## CuCsS in Cmcm, element: Cu
PBEsol, harmonic results
lowest zone-centre optic phonon frequency in PBEsol (negative values denote imaginary modes): 32 cm^-1
GGA-PBEsol frequency of the top Gamma-point phonon excluding the LO shift: 425 cm^-1
lowest phonon frequency at cell-doubling q-points (PBEsol, negative if imaginary): -16 cm^-1
PBEsol minimum phonon frequency ω_min (negative if imaginary, otherwise set to 0): -16 cm^-1
maximum lattice vibrational frequency at the PBEsol level: 433 cm^-1

## Cu3RbSe2 in P-3m1, element: Cu
PBEsol, harmonic results
lowest zone-centre optic phonon frequency in PBEsol (negative values denote imaginary modes): 63 cm^-1
GGA-PBEsol frequency of the top Gamma-point phonon excluding the LO shift: 343 cm^-1
lowest phonon frequency at cell-doubling q-points (PBEsol, negative if imaginary): 22 cm^-1
PBEsol minimum phonon frequency ω_min (negative if imaginary, otherwise set to 0): 0 cm^-1
maximum lattice vibrational frequency at the PBEsol level: 346 cm^-1
average phonon frequency (PBEsol): 129 cm^-1

## rock salt cesium iodide, element: Cs
PBEsol, harmonic results
lowest zone-centre optic phonon frequency in PBEsol (negative values denote imaginary modes): 62 cm^-1
GGA-PBEsol frequency of the top Gamma-point phonon excluding the LO shift: 62 cm^-1
lowest phonon frequency at cell-doubling q-points (PBEsol, negative if imaginary): 19 cm^-1
PBEsol minimum phonon frequency ω_min (negative if imaginary, otherwise set to 0): 0 cm^-1
maximum lattice vibrational frequency at the PBEsol level: 86 cm^-1
average phonon frequency (PBEsol): 48 cm^-1
experimental value: CsI (Pm-3m): highest zone-centre phonon = 63.7 cm⁻¹ (give or take 1.7)

## BiKCs2 in F-43m, element: K
PBEsol, harmonic results
lowest zone-centre optic phonon frequency in PBEsol (negative values denote imaginary modes): 40 cm^-1
GGA-PBEsol frequency of the top Gamma-point phonon excluding the LO shift: 90 cm^-1
lowest phonon frequency at cell-doubling q-points (PBEsol, negative if imaginary): 6 cm^-1
PBEsol minimum phonon frequency ω_min (negative if imaginary, otherwise set to 0): 0 cm^-1
maximum lattice vibrational frequency at the PBEsol level: 97 cm^-1
average phonon frequency (PBEsol): 56 cm^-1